Calculated properties

When FeO (rock salt, Fm-3m) is measured, the highest zone-centre phonon is 320 cm⁻¹ (inelastic neutron scattering). iron(II) oxide (space group #15) was studied in r²SCAN+U, where its IR intensity of the strongest mode equals 438 km/mol per formula unit, its total IR intensity per unit volume equals 61.96 km/mol per Å³, its relative contribution of the strongest band to the total infrared intensity equals 34 % and its highest Γ-point phonon frequency without LO–TO splitting equals 522 cm^-1.